{"compound": "TaPt7", "space_group": "C2/m", "method": "DFT (r2SCAN)", "cell volume per atom [Å^3/atom]": 15.5}
{"compound": "Ni₇GeP₂", "space_group": "I4/mmm", "method": "DFT (r2SCAN)", "cell volume per atom [Å^3/atom]": 11.4}
{"compound": "K₂FePu₃O₁₂", "space_group": "C2/m", "method": "DFT (r2SCAN)", "cell volume per atom [Å^3/atom]": 17.1}
{"compound": "K₃RuCl₆", "space_group": "P2₁/c", "method": "r2SCAN+rVV10", "cell volume per atom [Å^3/atom]": 27.0}
{"compound": "Sc₂Zr₂CBi₂", "space_group": "I4/mmm", "method": "DFT (r2SCAN)", "cell volume per atom [Å^3/atom]": 22.2}
{"compound": "Mg₃IrGa", "space_group": "Pmmn", "method": "DFT (r2SCAN)", "cell volume per atom [Å^3/atom]": 18.5}
{"compound": "YZr₃N₄", "space_group": "Pm3̄m", "method": "DFT (r2SCAN)", "cell volume per atom [Å^3/atom]": 12.6}
{"compound": "GaVO₃", "space_group": "P6₃/mmc", "method": "r2SCAN+U", "cell volume per atom [Å^3/atom]": 10.4}
{"compound": "montroseite vanadium(III) oxide hydroxide", "method": "r2SCAN+U", "cell volume per atom [Å^3/atom]": 8.8}
{"compound": "GaTiVO6", "space_group": "P42nm", "method": "DFT (r2SCAN)", "cell volume per atom [Å^3/atom]": 10.0}
{"compound": "NaLi₂CeBr₆", "space_group": "R3", "method": "r2SCAN+U", "cell volume per atom [Å^3/atom]": 28.7}
{"compound": "KLiUSe₃", "space_group": "P2₁/m", "method": "r2SCAN+rVV10", "cell volume per atom [Å^3/atom]": 28.2}
{"compound": "Dy₂Co₃Ga₉", "space_group": "Cmcm", "method": "DFT (r2SCAN)", "cell volume per atom [Å^3/atom]": 15.3}
{"compound": "ErFeO3", "space_group": "Pnma", "measured": "volume 11.15 Å³/atom (diffraction)", "method": "r2SCAN+U", "cell volume per atom [Å^3/atom]": 11.1}
{"compound": "MnPd6Ga5", "space_group": "Cmmm", "method": "DFT (r2SCAN)", "cell volume per atom [Å^3/atom]": 14.6}
{"compound": "CuGaSnSe₄", "space_group": "I4̄", "method": "r2SCAN+rVV10", "cell volume per atom [Å^3/atom]": 24.5}